formula  symmetry  system  method  result  measured
Rb2AgRhCl6  -  (10-10)-oriented film, thickness ≈ 12 Å, indices referred to the ordered cell, Cs substituted for the outermost Rb  HSE06 hybrid DFT  theoretical minimum vertical band gap 3.046 eV  -
strontium zinc oxide(11-20)  R-3m  thickness t = 3.8 Å  DFT (PBEsol)  theoretical minimum vertical band gap 3.037 eV  SrZnO2 (Pnma): band gap = 3.95 eV (nanostructure, optical absorption edge)
RbLiSe(100)  P4/nmm  thickness t = 6.8 Å  SCAN  theoretical minimum vertical band gap 2.490 eV  -
Sc2CrH6(111)  Fm-3m  thickness t = 3.7 Å  HSE06 hybrid DFT  theoretical minimum vertical band gap 1.485 eV  -
aragonite CaCO3  Pnma  (001) surface, 4.0 Å film  DFT (PBEsol)  theoretical minimum vertical band gap 4.176 eV  -
Ruddlesden-Popper barium orthostannate(100)  I4/mmm  thickness t = 6.2 Å  MS1  theoretical minimum vertical band gap 2.454 eV  -
KCaBrI2(010)  P21/m  thickness t = 6.9 Å  DFT-LDA  theoretical minimum vertical band gap 3.538 eV  -
Be2HgZn3S6(100)  C2  thickness t = 16.7 Å  MS1  theoretical minimum vertical band gap 2.540 eV  -
SrReO3  C2/m  -  HSEsol+SOC  theoretical minimum vertical band gap 1.740 eV; harmonic mean of the directional hole effective masses 2.327 m_0  -
strontium orthosilicate(001)  Fddd  thickness t = 16.1 Å  HISS  theoretical minimum vertical band gap 5.860 eV  -
corundum-type In2O3  R-3c  (0001) surface, 9.7 Å film  HSE06 hybrid DFT  theoretical minimum vertical band gap 2.867 eV  bulk In2O3 (bixbyite, Ia-3): band gap = 2.9 eV (direct)
NaIBr3(001)  P-1  thickness t = 16.1 Å  WC  theoretical minimum vertical band gap 1.594 eV  -
ordered In0.875Ga0.125Se  Cm  two-dimensional structure, thickness of 2 layers  HSE06+D3(BJ)  theoretical minimum vertical band gap 1.875 eV; harmonic mean of the directional hole effective masses 3.049 m_0  -
Sb3AsSe6  P21/m  two-dimensional structure, 1L nanosheet  HISS  theoretical minimum vertical band gap 1.413 eV; harmonic mean of the directional hole effective masses 1.441 m_0  -
BiSbSe2Te  R3m  two-dimensional structure, thickness of 2 layers  r2SCAN+D3(BJ)  theoretical minimum vertical band gap 0.925 eV  bulk BiSbSe2Te (alloy, R-3m): band gap = 0.26 eV (5 K, onset of infrared transmittance)
Cu2CrS4  I-42m  -  HSE06 hybrid DFT  theoretical minimum vertical band gap 1.421 eV; harmonic mean of the directional hole effective masses 0.678 m_0  -
KBiO2(100)  C2/c  thickness t = 15.9 Å  DFT-LDA  theoretical minimum vertical band gap 1.875 eV  -
ordered Ga0.8Al0.2As(100)  Imm2  thickness t = 6.0 Å  r2SCAN meta-GGA  theoretical minimum vertical band gap 0.812 eV  Ga0.8Al0.2As (alloy, F-43m): band gap = 1.7 eV (film, host layers of quantum well solar cell)
hafnium oxide(100)  Pbcn  thickness t = 9.8 Å  DFT (PBEsol)  theoretical minimum vertical band gap 4.133 eV  bulk HfO2 (phase not stated): smallest direct gap = 5.9 eV
ZrSnTe4  Cmc21  two-dimensional structure, thickness of 2 layers  rev-vdW-DF2  theoretical minimum vertical band gap 0.396 eV  -
Cu2ZnSiSSe3(010)  Cm  thickness t = 11.5 Å  DFT (PBEsol)  theoretical minimum vertical band gap 1.196 eV  -
Ga2GeS  I-42d  -  HSE06 hybrid DFT  theoretical minimum vertical band gap 1.580 eV  -
Sc2InAl2N5(010)  Imm2  thickness t = 4.4 Å  HSE12  theoretical minimum vertical band gap 3.027 eV  -
Ag2GeS3  P21/c  -  HSE06 hybrid DFT  theoretical minimum vertical band gap 2.207 eV  Ag2GeS3 (Cmc21): smallest direct gap = 2.13 eV (powder, UV-vis diffuse reflectance)